Relaxed structures from a DFT study of 2H-WSe2 (P63/mmc) with Re on 2% of the W sites (3.2×10²⁰ cm⁻³); bulk layered crystal, periodic array of neutral dopants, at the undoped r2SCAN+rVV10 lattice

They can include metastable forms, forms that only their symmetry keeps from distorting, and reference structures, such as a clean host or a free molecule. Many lattices were held, and may come from another functional.

A doped cell (1 Re, 100 Se and 49 W atoms, net moment 1 μB), relaxed in r2SCAN+rVV10 on the undoped crystal's lattice:
150
Lattice="0 0 13.1509 16.5001 0 0 8.2501 14.2895 0" pbc="T T T"
Se 1.638 0.952 1.621
Se 4.944 0.95 1.621
Se 8.256 0.95 1.621
Se 11.563 0.952 1.621
Se 14.85 1.009 1.582
Se 3.297 3.807 1.617
Se 6.6 3.804 1.619
Se 9.903 3.807 1.617
Se 13.199 3.828 1.62
Se 16.501 3.828 1.62
Se 4.946 6.657 1.619
Se 8.254 6.657 1.619
Se 11.548 6.675 1.62
Se 14.85 6.681 1.616
Se 18.153 6.675 1.62
Se 6.6 9.495 1.612
Se 9.907 9.523 1.601
Se 13.198 9.533 1.622
Se 16.502 9.533 1.622
Se 19.794 9.523 1.601
Se 11.534 12.385 1.618
Se 14.85 12.389 1.62
Se 18.166 12.385 1.618
Se 8.198 12.382 1.664
Se 21.502 12.382 1.664
W 3.29 1.906 3.288
W 6.6 1.902 3.288
W 9.91 1.906 3.288
W 13.221 1.918 3.288
W 16.479 1.918 3.288
W 4.947 4.754 3.288
W 8.253 4.754 3.288
W 11.546 4.768 3.288
W 14.85 4.78 3.288
W 18.155 4.768 3.288
W 6.6 7.603 3.288
W 9.9 7.631 3.288
W 13.201 7.626 3.288
W 16.5 7.626 3.288
W 19.8 7.631 3.288
W 8.251 10.408 3.288
W 21.449 10.408 3.288
W 11.539 10.48 3.288
W 14.85 10.486 3.288
W 18.162 10.48 3.288
W 9.889 13.337 3.288
W 13.191 13.335 3.288
W 16.509 13.335 3.288
W 19.811 13.337 3.288
Re 23.1 13.494 3.288
Se 8.198 12.382 4.911
Se 21.502 12.382 4.911
Se 1.638 0.952 4.955
Se 4.944 0.95 4.954
Se 8.256 0.95 4.954
Se 11.563 0.952 4.955
Se 14.85 1.009 4.993
Se 3.297 3.807 4.959
Se 6.6 3.804 4.956
Se 9.903 3.807 4.959
Se 13.199 3.828 4.955
Se 16.501 3.828 4.955
Se 4.946 6.657 4.956
Se 8.254 6.657 4.956
Se 11.548 6.675 4.955
Se 14.85 6.681 4.96
Se 18.153 6.675 4.955
Se 6.6 9.495 4.964
Se 9.907 9.523 4.974
Se 13.198 9.533 4.954
Se 16.502 9.533 4.954
Se 19.794 9.523 4.974
Se 11.534 12.385 4.958
Se 14.85 12.389 4.956
Se 18.166 12.385 4.958
Se 3.299 1.905 8.195
Se 6.6 1.905 8.194
Se 9.901 1.905 8.195
Se 13.2 1.908 8.195
Se 16.5 1.908 8.195
Se 4.95 4.763 8.194
Se 8.25 4.763 8.194
Se 11.55 4.765 8.195
Se 14.85 4.766 8.194
Se 18.15 4.765 8.195
Se 6.6 7.62 8.194
Se 9.899 7.622 8.195
Se 13.2 7.623 8.195
Se 16.5 7.623 8.195
Se 19.801 7.622 8.195
Se 8.249 10.481 8.194
Se 11.549 10.48 8.195
Se 14.85 10.48 8.194
Se 18.151 10.48 8.195
Se 21.451 10.481 8.194
Se 9.898 13.337 8.193
Se 13.199 13.337 8.195
Se 16.501 13.337 8.195
Se 19.802 13.337 8.193
Se 23.1 13.339 8.194
W 1.649 0.952 9.863
W 4.95 0.953 9.863
W 8.25 0.953 9.863
W 11.551 0.952 9.863
W 14.85 0.954 9.863
W 3.3 3.811 9.863
W 6.6 3.81 9.863
W 9.9 3.811 9.863
W 13.2 3.813 9.863
W 16.5 3.813 9.863
W 4.951 6.668 9.863
W 8.25 6.668 9.863
W 11.55 6.67 9.863
W 14.85 6.671 9.863
W 18.151 6.67 9.863
W 6.6 9.526 9.863
W 9.899 9.527 9.863
W 13.2 9.529 9.863
W 16.5 9.529 9.863
W 19.801 9.527 9.863
W 8.249 12.387 9.863
W 11.548 12.385 9.863
W 14.85 12.385 9.863
W 18.152 12.385 9.863
W 21.451 12.387 9.863
Se 3.299 1.905 11.532
Se 6.6 1.905 11.532
Se 9.901 1.905 11.532
Se 13.2 1.908 11.532
Se 16.5 1.908 11.532
Se 4.95 4.763 11.532
Se 8.25 4.763 11.532
Se 11.55 4.765 11.532
Se 14.85 4.766 11.532
Se 18.15 4.765 11.532
Se 6.6 7.62 11.533
Se 9.899 7.622 11.532
Se 13.2 7.623 11.532
Se 16.5 7.623 11.532
Se 19.801 7.622 11.532
Se 8.249 10.481 11.532
Se 11.549 10.48 11.532
Se 14.85 10.48 11.533
Se 18.151 10.48 11.532
Se 21.451 10.481 11.532
Se 9.898 13.337 11.533
Se 13.199 13.337 11.532
Se 16.501 13.337 11.532
Se 19.802 13.337 11.533
Se 23.1 13.339 11.533

A doped cell (1 Re, 100 Se and 49 W atoms), relaxed in r2SCAN+rVV10 on the undoped crystal's lattice:
150
Lattice="0 0 13.1509 16.5001 0 0 8.2501 14.2895 0" pbc="T T T"
Se 14.85 0.94 1.63
Se 1.651 0.953 1.615
Se 4.95 0.954 1.617
Se 8.25 0.954 1.617
Se 11.549 0.953 1.615
Se 3.301 3.81 1.617
Se 6.6 3.811 1.616
Se 9.899 3.81 1.617
Se 13.202 3.81 1.616
Se 16.498 3.81 1.616
Se 4.951 6.668 1.617
Se 8.249 6.668 1.617
Se 11.548 6.667 1.619
Se 14.85 6.669 1.617
Se 18.152 6.667 1.619
Se 6.6 9.526 1.615
Se 9.901 9.528 1.616
Se 13.201 9.526 1.617
Se 16.5 9.526 1.617
Se 19.799 9.528 1.616
Se 8.239 12.391 1.63
Se 11.549 12.383 1.616
Se 14.85 12.386 1.619
Se 18.151 12.383 1.616
Se 21.461 12.391 1.63
W 3.298 1.904 3.288
W 6.6 1.907 3.288
W 9.902 1.904 3.288
W 13.196 1.906 3.288
W 16.504 1.906 3.288
W 4.951 4.763 3.288
W 8.249 4.763 3.288
W 11.551 4.759 3.288
W 14.85 4.763 3.288
W 18.15 4.759 3.288
W 6.6 7.623 3.288
W 9.897 7.624 3.288
W 13.2 7.621 3.288
W 16.501 7.621 3.288
W 19.803 7.624 3.288
W 8.249 10.475 3.288
W 11.55 10.479 3.288
W 14.85 10.48 3.288
W 18.15 10.479 3.288
W 21.451 10.475 3.288
W 9.903 13.34 3.288
W 13.196 13.338 3.288
W 16.504 13.338 3.288
W 19.797 13.34 3.288
Re 23.1 13.337 3.288
Se 14.85 0.94 4.946
Se 8.239 12.391 4.946
Se 21.461 12.391 4.946
Se 1.651 0.953 4.96
Se 4.95 0.954 4.958
Se 8.25 0.954 4.958
Se 11.549 0.953 4.96
Se 3.301 3.81 4.958
Se 6.6 3.811 4.959
Se 9.899 3.81 4.958
Se 13.202 3.81 4.96
Se 16.498 3.81 4.96
Se 4.951 6.668 4.958
Se 8.249 6.668 4.958
Se 11.548 6.667 4.956
Se 14.85 6.669 4.958
Se 18.152 6.667 4.956
Se 6.6 9.526 4.96
Se 9.901 9.528 4.96
Se 13.201 9.526 4.958
Se 16.5 9.526 4.958
Se 19.799 9.528 4.96
Se 11.549 12.383 4.96
Se 14.85 12.386 4.956
Se 18.151 12.383 4.96
Se 3.3 1.905 8.194
Se 6.6 1.906 8.193
Se 9.9 1.905 8.194
Se 13.201 1.905 8.193
Se 16.499 1.905 8.193
Se 4.95 4.763 8.193
Se 8.25 4.763 8.193
Se 11.55 4.763 8.194
Se 14.85 4.764 8.193
Se 18.15 4.763 8.194
Se 6.6 7.621 8.194
Se 9.9 7.621 8.194
Se 13.2 7.621 8.193
Se 16.5 7.621 8.193
Se 19.8 7.621 8.194
Se 8.25 10.48 8.193
Se 11.55 10.479 8.193
Se 14.85 10.479 8.193
Se 18.15 10.479 8.193
Se 21.45 10.48 8.193
Se 9.9 13.336 8.193
Se 13.2 13.337 8.194
Se 16.5 13.337 8.194
Se 19.801 13.336 8.193
Se 23.1 13.337 8.192
W 1.649 0.952 9.863
W 4.95 0.953 9.863
W 8.25 0.953 9.863
W 11.551 0.952 9.863
W 14.85 0.951 9.863
W 3.3 3.811 9.863
W 6.6 3.811 9.863
W 9.9 3.811 9.863
W 13.201 3.811 9.863
W 16.5 3.811 9.863
W 4.95 6.668 9.863
W 8.25 6.668 9.863
W 11.551 6.669 9.863
W 14.85 6.669 9.863
W 18.15 6.669 9.863
W 6.6 9.527 9.863
W 9.901 9.527 9.863
W 13.201 9.526 9.863
W 16.5 9.526 9.863
W 19.8 9.527 9.863
W 8.249 12.385 9.863
W 11.55 12.384 9.863
W 14.85 12.384 9.863
W 18.15 12.384 9.863
W 21.452 12.385 9.863
Se 3.3 1.905 11.532
Se 6.6 1.906 11.533
Se 9.9 1.905 11.532
Se 13.201 1.905 11.533
Se 16.499 1.905 11.533
Se 4.95 4.763 11.533
Se 8.25 4.763 11.533
Se 11.55 4.763 11.532
Se 14.85 4.764 11.533
Se 18.15 4.763 11.532
Se 6.6 7.621 11.532
Se 9.9 7.621 11.532
Se 13.2 7.621 11.533
Se 16.5 7.621 11.533
Se 19.8 7.621 11.532
Se 8.25 10.48 11.533
Se 11.55 10.479 11.533
Se 14.85 10.479 11.533
Se 18.15 10.479 11.533
Se 21.45 10.48 11.533
Se 9.9 13.336 11.533
Se 13.2 13.337 11.532
Se 16.5 13.337 11.532
Se 19.801 13.336 11.533
Se 23.1 13.337 11.534
